{"compound": "Nb₄VCrC₂N₄", "space_group": "Cm", "system": "(100) plane strained biaxially by +1.5%", "method": "DFT (PBEsol)", "remark": "without LO-TO splitting", "highest phonon wavenumber at q = 0 (without LO–TO splitting) [1/cm]": 661}
{"compound": "ScHfCuZn", "space_group": "P4mm", "method": "DFT (PBEsol)", "lowest zone-centre optic mode frequency (negative when imaginary) [1/cm]": 114.0}
{"compound": "YSc₂AlN₄", "space_group": "R3̄m", "system": "(101̄0) plane strained biaxially by +0.8%", "method": "DFT (PBEsol)", "ΔE vs. the undeformed cell [meV per atom]": 1.877, "direction-averaged in-plane stress σip (positive for tension) [GPa]": 3.305}
{"compound": "Al₃PAs₂", "space_group": "Cmc2₁", "method": "PET-OMat-S (machine-learned potential)", "atomic volume [Å3/atom]": 22.6}
{"compound": "cubic InN", "system": "ε_biax = +1.6% in the (001) plane, all other strains zero", "method": "PET-OMat-S+D3(BJ) (machine-learned potential)", "remark": "without LO-TO splitting", "highest phonon wavenumber at q = 0 (without LO–TO splitting) [1/cm]": 428, "measured": "InN (F-43m): highest zone-centre phonon = 457 cm⁻¹ (film, Raman scattering)"}
{"compound": "InGaV₂O₈", "space_group": "C2/m", "method": "PET-OMAD-S (machine-learned potential)", "bulk modulus [GPa]": 89}
{"compound": "BSi₂As", "space_group": "I4̄2d", "system": "(100) plane strained biaxially by +1%", "method": "DFT (PBEsol)", "atomic volume [Å3/atom]": 16.3}
{"compound": "Ba2ZrHfO6", "space_group": "P4/mmm", "method": "evGW@r²SCAN", "calculated Eg [eV]": 5.16}
{"compound": "Na₂TlInBr₄", "space_group": "P2/m", "method": "HSE06 hybrid DFT", "calculated direct band gap [eV]": 3.445}
{"compound": "CuAsS", "space_group": "P3̄m1", "system": "(101̄0) plane strained biaxially by -2.4%", "method": "r2SCAN meta-GGA", "DOS within ~0.2 eV of EF [states/eV per atom]": 0.237, "ΔE vs. the undeformed cell [meV per atom]": 7.959, "direction-averaged in-plane stress σip (positive for tension) [GPa]": -2.896}
{"compound": "ZrNi2In3", "space_group": "P6/mmm", "method": "DFT (PBEsol)", "elastic stiffness c33 [GPa]": 213.6, "elastic stiffness c44 [GPa]": 70.50, "Drude ħω_p (rms average over x, y and z) [eV]": 4.021, "basal-plane Drude plasma energy ħω_p [eV]": 4.040, "c-axis unscreened plasma energy [eV]": 3.983, "bulk resistivity × MFP, directional mean [10⁻¹⁶ Ω m²]": 15.22}
{"compound": "LaRu₂SiAs", "space_group": "I4mm", "system": "(001) plane strained biaxially by +1%", "method": "LDA+SOC", "DOS within ~0.2 eV of EF [states/eV per atom]": 0.449}